Simulation summary

Li2PdO3 (space group C2/m) / r2SCAN meta-GGA / volume 9.0 Å³ per atom
YCuS2 (space group Pnma) / r²SCAN+rVV10 / volume 20.5 Å³ per atom [experimental value: volume 21.06 Å³/atom (diffraction)]
Ga2SeS (space group R3m) / rev-vdW-DF2 / volume 23.4 Å³ per atom
ErPd2Si2 (space group I4/mmm) / r2SCAN meta-GGA / volume 16.7 Å³ per atom [experimental value: volume 16.34 Å³/atom (diffraction)]
ZnLi₂Cl₄ (space group #65) / r2SCAN meta-GGA / volume 19.1 Å³ per atom [experimental value: ZnLi2Cl4 (Fd-3m): volume 19.77 Å³/atom (diffraction)]
ThCdTeO₆ (space group #149) / r²SCAN+rVV10 / volume 14.0 Å³ per atom
Ru₃P₂ (space group #164) / r2SCAN meta-GGA / volume 13.8 Å³ per atom
matlockite-type BaClF (space group P4/nmm) / vdW-DF-cx / volume 22.7 Å³ per atom [experimental value: volume 23.25 Å³/atom (diffraction)]
CuEuSF (space group #129) / r2SCAN meta-GGA / volume 16.3 Å³ per atom [experimental value: volume 16.85 Å³/atom (diffraction)]
Al₅Mn₃ (space group #139) / r2SCAN meta-GGA / volume 14.1 Å³ per atom
Ir2ZnB (space group P63/mmc) / r2SCAN meta-GGA / volume 12.3 Å³ per atom
TaCeC₂ (space group #227) / r2SCAN meta-GGA / volume 13.8 Å³ per atom
K₂B₃ON₃ (space group #150) / r²SCAN+rVV10 / volume 14.6 Å³ per atom
Sr3InP3 (space group Pnma) / r²SCAN+rVV10 / volume 27.4 Å³ per atom [experimental value: volume 27.47 Å³/atom (diffraction)]
SnCaSe₂ (space group #166) / r²SCAN+rVV10 / volume 26.8 Å³ per atom
Ba₂PI (space group #166) / r²SCAN+rVV10 / volume 39.9 Å³ per atom
HfPoSe (space group #62) / r2SCAN meta-GGA / volume 31.2 Å³ per atom
Pt₇Pd₂Te₈ (space group #160) / r²SCAN+rVV10 / volume 22.4 Å³ per atom
SnCsCl₃ (space group #62) / r²SCAN+rVV10 / volume 33.3 Å³ per atom [experimental value: SnCsCl3 (Pm-3m): volume 33.35 Å³/atom (diffraction)]
NiAcBC (space group #129) / r2SCAN meta-GGA / volume 15.1 Å³ per atom
Be₂BaSe₃ (space group #63) / r²SCAN+rVV10 / volume 22.6 Å³ per atom
CuThAsP (space group #129) / r2SCAN meta-GGA / volume 19.2 Å³ per atom
CdI (space group C2/m) / r²SCAN+D4 / volume 39.1 Å³ per atom
LaOBr (space group #129) / r²SCAN+D4 / volume 21.4 Å³ per atom [experimental value: volume 21.31 Å³/atom (diffraction)]
InAu₂Pa (space group #225) / r2SCAN meta-GGA / volume 21.6 Å³ per atom
CsBePSe4 (space group I-4) / r²SCAN+rVV10 / volume 28.5 Å³ per atom
AlGaP₂ (space group #115) / optB86b-vdW / volume 20.6 Å³ per atom
InNiTm (space group #189) / r2SCAN meta-GGA / volume 19.2 Å³ per atom
AlBeZnF₇ (space group #11) / r2SCAN meta-GGA / volume 11.4 Å³ per atom
TiIn₄Ge₃O₁₄ (space group #166) / r2SCAN meta-GGA / volume 10.7 Å³ per atom
Pr2NiAs2 (space group P63/mmc) / r2SCAN meta-GGA / volume 23.1 Å³ per atom
B2 RhMg / DFT (PBE) / volume 15.2 Å³ per atom [experimental value: volume 14.88 Å³/atom (diffraction)]